| compound | symmetry | measured | theory | volume [Å³/atom] |
|---|---|---|---|---|
| CsTl4BrCl4 | P-3m1 | - | r²SCAN | 35.7 |
| cubic AlVO4 | F-43m | - | GGA-PBE | 21.4 |
| rock-salt NaF | Fm-3m | volume 12.49 Å³/atom (341 K, diffraction) | HSE | 12.5 |
| Rb2CuP3S9 | P1 | - | HSEsol | 27.6 |